Simulation summary

## Pb4STe2Se (I4/mmm, tetragonal)
HSE06 hybrid DFT results
energy of formation: -0.5 eV per atom

## Sr2ScRuO6 (R-3, rhombohedral), neutral missing strontium atom (V_Sr), 30-site supercell
r2SCAN meta-GGA results
remark: not the ground state
calculated gap between filled and empty levels: 0.000 eV

## (100)-oriented ScIn2AlN4 surface (I-4, tetragonal), d_slab = 7.2 Å
MS0 results
work function: 5.3 eV

## ZrNb3CN3 (P3m1), neutral C-on-N antisite (site 1 of 3), 32-atom cell
r2SCAN meta-GGA results
mean outward shift of the defect site's first shell of neighbours: -0.013 Å
largest shift of a host atom: 0.017 Å

## (11-20)-oriented TiSiC2 surface (P3m1, trigonal), d_slab = 8.1 Å
r2SCAN meta-GGA results
electron affinity: 3.2 eV

## BaMnFeP2 (I-4m2), (100) surface, 5.7 Å film
DFT (PBEsol) results
work function: 3.1 eV

## ScPo (P63/mmc, hexagonal)
r2SCAN+D3(BJ) results
volume: 27 Å³ per atom
experimental value: volume = 26.50 Å³/atom (diffraction)

## Ba8SbAs3H4 (I4mm, tetragonal)
PET-MAD-S 1.6 (machine-learned potential) results
bulk modulus: 34 GPa

## Hf2TaSe4Te2 (P3m1, trigonal), neutral missing selenium atom (V_Se) (site 2 of 4), 36-site supercell
rVV10 results
density of states within about 0.4 eV of the Fermi level: 0.473 states/eV per atom

## Mg5In (Amm2), (100) surface, 6.5 Å film
TM results
calculated band gap: 0.0 eV

## Ti4Co3Ni (Amm2, orthorhombic)
r2SCAN meta-GGA results
density of states within about 0.4 eV of the Fermi level: 0.786 states/eV per atom

## Mn2Fe4PdPtCo4 (C2/m, monoclinic)
r2SCAN meta-GGA results
energy of formation: -0.3 eV per atom

## Sc4PtPd2Zn (R-3m, rhombohedral), tantalum-on-scandium substitution (Ta_Sc) (14-fold site), 1-in-16 replacement
r2SCAN meta-GGA results
density of states within about 0.4 eV of the Fermi level: 0.681 states/eV per atom

## CdZnTe2 (P1, triclinic), neutral missing zinc atom (V_Zn) (site 2 of 4), 32-atom cell, chemical potentials of the pure elements
r2SCAN meta-GGA results
defect formation energy: 2.7 eV

## HfPtSi (Pnma, orthorhombic), iron-on-silicon substitution (Fe_Si), 1-in-8 replacement
N12-SX results
remark: doubtful
net spin moment of the cell: 2 μB

## BaRhB (P4/nmm), Ag substituting for Rh, 1 in 8
HSE06 hybrid DFT results
density of states within about 0.4 eV of the Fermi level: 0.502 states/eV per atom

## TaNbW2S8 (P-6m2, hexagonal)
rVV10 results
density of states within about 0.4 eV of the Fermi level: 0.373 states/eV per atom

## OsIn3 (P42/mnm)
WC results
calculated band gap: 0.4 eV

## FrLi2As, (010)-cut slab, around 14 Å in thickness, indices relative to the ordered structure's axes, outermost Li exchanged for Ag
HSEsol results
calculated smallest direct gap: 0.986 eV

## TaNb2Al9 (C2/m, monoclinic)
DFT (PBEsol) results
volume: 16 Å³ per atom

## MoCrC2 (P-3m1, trigonal), vanadium-on-chromium substitution (site 1 of 2), 1-in-8 replacement
r2SCAN meta-GGA results
substitution energy: -0.9 eV

## (11-20)-oriented RuCo2PtAl4 surface (R-3m, rhombohedral), d_slab = 8.3 Å
MACE-MPA-0 (machine-learned potential) results
surface energy: 1.8 J/m²

## Y2Sc4AlIn3N10 (C2, monoclinic)
DFT-LDA results
remark: doubtful: it includes the strain energy of another functional's geometry
energy of formation: -1.7 eV per atom

## Rb2FeI4 (P21, monoclinic), chlorine-on-iodine substitution (Cl_I) (site 1 of 4), 1-in-16 replacement
r2SCAN meta-GGA results
net spin moment of the cell: 16 μB
largest spin moment on one atom: 3.512 μB

## MgCd4SeTe4 (Cm), (010) surface, 9.1 Å film
r2SCAN meta-GGA results
ionization potential: 5.8 eV

## HfNi2Si2 (P4/nmm, tetragonal), titanium-on-hafnium substitution (Ti_Hf), 1-in-8 replacement
WC results
remark: doubtful: it includes the strain energy of another functional's geometry
substitution energy: 0.6 eV

## FeNi5B6 (Amm2, orthorhombic), neutral missing boron atom (V_B) (site 2 of 4), 36-site supercell
r2SCAN meta-GGA results
largest shift of a host atom: 0.060 Å

## Sn3GeSi2N8 (R3m, rhombohedral), phosphorus-on-nitrogen substitution (P_N) (next to 2 Si and 2 Sn), 1-in-16 replacement
r2SCANh results
remark: doubtful
calculated widest gap near the Fermi level: 0.567 eV
calculated gap between filled and empty levels: 0.567 eV

## Tl2PtCl4Br2 (I4/mmm)
PET-MAD-S 1.6 (machine-learned potential) results
shear modulus (Hill average): 7.85 GPa
Young's modulus (Hill average): 20.42 GPa
elastic constant C11: 27.57 GPa
elastic constant C12: 7.68 GPa
elastic constant C13: 14.41 GPa
elastic constant C33: 26.41 GPa

## 21R-SiC (R3m, rhombohedral), tungsten-on-silicon substitution (W_Si) (site 3 of 7), 3.57% W-doped
revTPSS results
calculated widest gap near the Fermi level: 1.350 eV
calculated gap between filled and empty levels: 0.000 eV
experimental value: undoped SiC (21R, R3m): band gap = 2.86 eV (4.2 K, indirect, exciton gap (exciton binding energy not added))

## (10-10)-oriented YPd2Si surface (P63/mmc, hexagonal), d_slab = 14.7 Å
HSE06 hybrid DFT results
density of states within about 0.2 eV of the Fermi level: 0.350 states/eV per atom

## (110)-oriented Ba2Sn3O8 surface (C2/m, monoclinic), d_slab = 17.1 Å
optPBE-vdW results
ionization potential: 5.1 eV